Simulation summary

At the derived from HSE06, and from the study of doping limits (r2SCAN, against HSE06's band edges) level, monoclinic HfO4Zn2 (space group C2/m, No. 12) shows a width of the Fermi-level window between the doping limits of 2.78 eV. According to DFT-r2SCAN, alpha-neodymium metaborate has a mean atomic volume of 10 Å^3/atom. In the lab, it shows a volume of 10.36 Å³/atom (diffraction). At the DFT-r2SCAN level, orthorhombic Mn2Ni (space group Immm, No. 71) shows a calculated band gap of 0.0 eV. According to DFT-r2SCAN, orthorhombic FeGeMn4 (space group Cmmm, No. 65) has a mean formation energy of a set of vacancies of 1.06 eV.